compound	symmetry	system	functional	remark	result	expt.
Sn2Ta5Hf	P-4m2	-	PBEsol	-	enthalpy of formation -0.08 eV/atom	-
Ba2Te2SeS	P1	ε_biax = +2.4% in the (001) plane, all other strains zero	r²SCAN	without LO-TO splitting	highest optical phonon frequency at Γ 294 cm^-1	-
P-AlTi3C	-	-	PBEsol+DMFT	-	highest long-lived on-site d-electron moment in the paramagnetic (PM) phase 0.107 μB; maximum instantaneous local moment of a d shell 1.601 μB; quasiparticle mass enhancement factor m*/m_b 1.180	-
AgSbO2	C2/c	with the lattice vectors of NaSbO2	r²SCAN	-	lowest optical phonon frequency at Γ (imaginary shown as negative) 47.28 cm^-1; average high-frequency dielectric constant 5.884; mean long-wavelength refractive index 2.426	-
L12 CrPt3	Pm-3m	+0.75% biaxial strain in the (110) plane	HSE06	-	average volume per atom 14.9 A^3/atom	unstrained CrPt3 (Pm-3m): volume = 14.52 Å³/atom (diffraction)
Ru2TiGe	P4/mmm	-	PET-OMAD-S (machine-learned potential)	without LO-TO splitting	highest optical phonon frequency at Γ 263 cm^-1	-
BiNb3	Pm-3n	-	PET-OMAD-S (machine-learned potential)	-	G_H 64.91 GPa; polycrystalline Young's modulus (Hill) 171.5 GPa; elastic stiffness constant C11 270.1 GPa; elastic stiffness constant C12 104.6 GPa; elastic stiffness constant C44 55.14 GPa; Voigt-Reuss-Hill Poisson ratio ν_VRH 0.321	-
BaSb	P-62m	-	r²SCAN	without LO-TO splitting	highest optical phonon frequency at Γ 170 cm^-1	-
AlTe (aluminum monotelluride)	R-3m	relaxed from R-3m	HSE06+D3(BJ)	-	calculated E_gap 1.60 eV	-
GeSi2C3	P3m1	-	r²SCAN	-	average volume per atom 10.9 A^3/atom	-
Sr2Ba2SbBr5	Immm	-	r²SCAN	-	density 4.140 g cm⁻³; average nearest-neighbour interatomic distance 3.179 Å; a 4.814 Å; unit-cell parameter b 8.768 Å; c-axis lattice parameter 18.46 Å; average bond length from Sr to its 6 closest atoms 3.207 Å	-
Ti3Ge	I4/mmm	-	PBEsol	-	ρ(300 K) 48.2 μΩ-cm	-
Zn2CdO3	P3m1	-	r2SCAN+rVV10	-	average volume per atom 13.0 A^3/atom	-
ZnCuZrMg	F-43m	-	PET-MAD-S 1.6 (machine-learned potential)	-	polycrystalline P-wave velocity 5.069 km/s; isotropic aggregate V_S 2.755 km/s; elastic Debye temperature θ_D 359.1 K	-
SnHf2STe4Se	P1	-	r2SCAN+D3(BJ)	doubtful: it relaxed to a cell whose proportions differ from the given one's by over 8%	average volume per atom 30.2 A^3/atom	-
NbSbP2O10	P4mm	-	r²SCAN	-	density 4.441 g cm⁻³; average nearest-neighbour interatomic distance 1.626 Å; a 6.441 Å; c-axis lattice parameter 3.935 Å; average bond length from Nb to its 5 closest atoms 1.939 Å; average bond length from Sb to its 5 closest atoms 1.976 Å	-
SiTe2 (silicon ditelluride)	I-42d	-	r²SCAN	-	G_H 11.53 GPa; polycrystalline Young's modulus (Hill) 28.35 GPa; elastic stiffness constant C11 34.82 GPa; elastic stiffness constant C12 -0.82 GPa; elastic stiffness constant C13 16.56 GPa; elastic stiffness constant C33 27.90 GPa	-
SiGe3S8	I-42m	-	GLLB-SC	-	harmonic average of the effective mass of holes over crystal directions 1.796 m₀	-
Zr4W	P-1	-	PBEsol	-	average volume per atom 20.7 A^3/atom	-
Ti2MoNi	P4/mmm	-	PBEsol	-	average volume per atom 14.2 A^3/atom	-
PdV2SrO8	P-3	-	HISS	-	calculated E_gap 4.17 eV	-
Sc3S2	R-3m	+2.4% uniaxial strain along [0001], other dimensions held	r²SCAN	-	ρ(300 K) 92.5 μΩ-cm	-
InAg2Au	I4/mmm	-	r2SCAN+rVV10	-	enthalpy of formation -0.13 eV/atom	-
In5GaP4Bi2	P3m1	-	PET-MAD-S 1.6 (machine-learned potential)	-	average volume per atom 28.5 A^3/atom	-
PbAg2SrCl6	R-3	-1.5% axial strain in the [1-100] direction	HSE06	-	lowest optical phonon frequency at Γ (imaginary shown as negative) 18.76 cm^-1	-
Al2TaHf3C2	P3m1	-	PBEsol	-	ρ(300 K) 23.5 μΩ-cm	-
LuLiC2O6	R-3	-	r²SCAN	-	average volume per atom 10.4 A^3/atom	-
GaInCa2N2	P4mm	P = 3 GPa	r²SCAN	-	DOS near E_F (about ±0.2 eV) 0.128 states/eV per atom	-
AlScN2	R-3m	P = 7.5 GPa	r²SCAN	-	relative volume change -2.925 %	-
GeSiO4	P2221	-	SCAN	-	calculated E_g (direct) 5.279 eV	-
ZrCrAu8	P4/m	-	r²SCAN	-	average volume per atom 17.5 A^3/atom	-
Nb3ZrN4	Pm-3m	-	PBEsol	-	DOS near E_F (about ±0.4 eV) 0.452 states/eV per atom	-